Computed values

- NiPt (#166), under biaxial strain of -0.5% in the (11-20) plane: LDA+SOC density of states within about 0.2 eV of the Fermi level 1.641 states/eV per atom, largest spin moment on one atom 0.679 μB, largest orbital moment on one atom, in size 0.063 μB; vs observed: unstrained Ni0.5Pt0.5 (alloy, Fm-3m): ordered moment 0.28 μB (for Ni, magnetic diffuse neutron scattering)
- Al2B3N4Sb (Imm2): HSE density of states within about 0.2 eV of the Fermi level 0.084 states/eV per atom
- Y3Ru2Ni (P4/mmm), +1% biaxial strain in the (110) plane: r²SCAN density of states within about 0.2 eV of the Fermi level 0.426 states/eV per atom, energy relative to the unstrained cell 2.108 meV/atom, mean in-plane stress, positive in tension 1.658 GPa
- Pt2HfSe5Te (#156), biaxially strained by -2.4% in the (0001) plane, cell otherwise fixed: rev-vdW-DF2 density of states within about 0.2 eV of the Fermi level 0.113 states/eV per atom